compound  symmetry  case  functional  remark  result  observed
Ca1 Ge1 Ni1  P4/nmm, #129  -  hybrid DFT (HSE06)  -  minimum optical phonon frequency ω_min at the Γ point (imaginary modes negative) 51.34 cm-1  -
Al3 Pd1 Sc2  R-3m, #166  -  MACE-MPA-0 (machine-learned potential)  -  minimum optical phonon frequency ω_min at the Γ point (imaginary modes negative) 91.51 cm-1  -
LiCa4Ga3N6  Im-3m  -  DFT (r2SCAN)  -  minimum optical phonon frequency ω_min at the Γ point (imaginary modes negative) -137.1 cm-1  -
Br5 F1 Pt1 Tl2  I4mm, #107  -  DFT (r2SCAN)  -  minimum optical phonon frequency ω_min at the Γ point (imaginary modes negative) -29.89 cm-1; orientationally averaged electronic relative permittivity εr,∞ 4.525; static refractive index n(0) averaged over directions 2.127  -
Li4CaBi2  R-3m  on the lattice of Li4CaSb2  DFT-PBEsol  -  minimum optical phonon frequency ω_min at the Γ point (imaginary modes negative) 53.97 cm-1  -
Hf2 S3 Se3 Ti1  P1, #1  at a pressure of 1.5 GPa  rVV10  -  minimum optical phonon frequency ω_min at the Γ point (imaginary modes negative) 54.65 cm-1  -
Ti6Ga2C  P4/mmm  -  DFT (r2SCAN)  -  minimum optical phonon frequency ω_min at the Γ point (imaginary modes negative) 140.2 cm-1  -
AuInTe2  P1  -  PET-OMAD-S (machine-learned potential)  -  minimum optical phonon frequency ω_min at the Γ point (imaginary modes negative) 16.20 cm-1  -
F2 Mn2 O1 S2 Sr2  I4/mmm, #139  -  HISS  -  minimum optical phonon frequency ω_min at the Γ point (imaginary modes negative) 59.74 cm-1  -
Cl1 Cs1 H1 Rb1  R3m, #160  ε_biax = +1.6% in the (0001) plane  DFT-PBEsol  -  minimum optical phonon frequency ω_min at the Γ point (imaginary modes negative) 49.47 cm-1  -
Ir1 Pt1 Sn4  P4/mmm, #123  -  DFT (LDA)  -  minimum optical phonon frequency ω_min at the Γ point (imaginary modes negative) 89.59 cm-1  -
Nb1 Pd1 Pt1 Ru1  Pmmm, #47  -  PET-MAD-S 1.6 (machine-learned potential)  -  minimum optical phonon frequency ω_min at the Γ point (imaginary modes negative) 93.78 cm-1  -
copper(III) fluoride (CuF3)  R-3c, #167  -  vdW-DF2  -  minimum optical phonon frequency ω_min at the Γ point (imaginary modes negative) 109.6 cm-1  -
cubic cadmium selenide  F-43m, #216  uniaxial [110] strain of +3%, laterally clamped  hybrid DFT (HSE06)  -  minimum optical phonon frequency ω_min at the Γ point (imaginary modes negative) 151.2 cm-1  -
Cd1 Mg1 O4 Zn2  P-42m, #111  -  SevenNet-0 (machine-learned potential)  -  minimum optical phonon frequency ω_min at the Γ point (imaginary modes negative) 105.9 cm-1  -
beryllium oxide (BeO)  P63/m, #176  at a pressure of 6 GPa  DFT (r2SCAN)  -  minimum optical phonon frequency ω_min at the Γ point (imaginary modes negative) 240.7 cm-1; mean phonon thermal conductivity κph at a temperature of 300 K 89.31 W/m·K; phonon thermal conductivity perpendicular to the c-axis at 300 K 57.62 W/m·K; lattice thermal conductivity κL along c at 300 K 152.7 W/m·K; isotropic average of the lattice thermal conductivity tensor at 300 K in the absence of isotopic disorder 89.57 W/m·K  BeO (P63mc) at ambient pressure: thermal conductivity = 370 W/(m K) (300 K); BeO (bromellite, P63mc) at ambient pressure: thermal conductivity = 370 W/(m K) (in the basal plane); BeO (wurtzite, P63mc) at ambient pressure: thermal conductivity = 260 W/(m K)
B1 Li2 S4 Sc1  I-4, #82  -  DFT (r2SCAN)  -  minimum optical phonon frequency ω_min at the Γ point (imaginary modes negative) 114.9 cm-1; orientationally averaged electronic relative permittivity εr,∞ 4.755; static refractive index n(0) averaged over directions 2.181; birefringence Δn (ne − no) 0.058  -
Au3 Ca2 Ga1  Pmm2, #25  -  hybrid DFT (HSE06)  -  minimum optical phonon frequency ω_min at the Γ point (imaginary modes negative) 42.73 cm-1  -
AgSnSb  F-43m  +2.25% uniaxial strain along [001]  DFT (LDA)  doubtful  minimum optical phonon frequency ω_min at the Γ point (imaginary modes negative) 64.03 cm-1  -
chromium monocarbide (CrC)  Fm-3m, #225  ε_biax = +1.6% in the (110) plane  DFT (r2SCAN)  -  minimum optical phonon frequency ω_min at the Γ point (imaginary modes negative) 382.1 cm-1  -
Ti2In  Cmcm  -0.75% biaxial strain in the (001) plane  DFT (r2SCAN)  -  minimum optical phonon frequency ω_min at the Γ point (imaginary modes negative) 25.58 cm-1  -
YNiB2  Amm2  +1.5% uniaxial strain along [100]  HSEsol  -  minimum optical phonon frequency ω_min at the Γ point (imaginary modes negative) 140.1 cm-1  -
Mg3Hg3Se5Te  P3m1  -  DFT (r2SCAN)  -  minimum optical phonon frequency ω_min at the Γ point (imaginary modes negative) 14.50 cm-1  -
LaScIn2O6  R-3  -0.8% uniaxial strain along [11-20]  DFT-PBEsol  -  minimum optical phonon frequency ω_min at the Γ point (imaginary modes negative) 104.2 cm-1; orientationally averaged electronic relative permittivity εr,∞ 4.250; static refractive index n(0) averaged over directions 2.062  -
Lu1 O8 V2 Y1  I-4m2, #119  -  DFT (r2SCAN)  -  minimum optical phonon frequency ω_min at the Γ point (imaginary modes negative) 93.95 cm-1  -
Ba1 Rh2 Sn2  I4/mmm, #139  -  hybrid DFT (HSE06)  -  minimum optical phonon frequency ω_min at the Γ point (imaginary modes negative) 89.25 cm-1  -
Al2 As1 P1  P3m1, #156  -  hybrid DFT (HSE06)  -  minimum optical phonon frequency ω_min at the Γ point (imaginary modes negative) 50.62 cm-1  -
MgLu2HfO6  R-3  -  DFT (LDA)  -  minimum optical phonon frequency ω_min at the Γ point (imaginary modes negative) 113.9 cm-1  -
Au1 Cu4 Zr1  F-43m, #216  ε_biax = -1.6% in the (111) plane  PET-MAD-S 1.6 (machine-learned potential)  -  minimum optical phonon frequency ω_min at the Γ point (imaginary modes negative) 102.7 cm-1  -
In1 Ni3 Sn2  P6/mmm, #191  ε_biax = +3% in the (0001) plane  SG4  -  minimum optical phonon frequency ω_min at the Γ point (imaginary modes negative) 83.74 cm-1  -
Co2 Nb1 Si3  P-4m2, #115  -  hybrid DFT (HSE06)  -  minimum optical phonon frequency ω_min at the Γ point (imaginary modes negative) 183.7 cm-1  -
α-cristobalite germanium dioxide  P41212, #92  uniaxial [100] strain of +0.75%  DFT (r2SCAN)  -  minimum optical phonon frequency ω_min at the Γ point (imaginary modes negative) 70.65 cm-1; orientationally averaged electronic relative permittivity εr,∞ 2.767; static refractive index n(0) averaged over directions 1.663  unstrained GeO2 (P42/mnm): electronic permittivity = 4.4 (along c); unstrained GeO2 (quartz, P3121): refractive index = 1.735